DFT results

CoB (Pm-3m) / LAK / volume per atom: 7.6 Å^3/atom; vs experimental value: CoB (Pnma): volume = 7.86 Å³/atom (diffraction)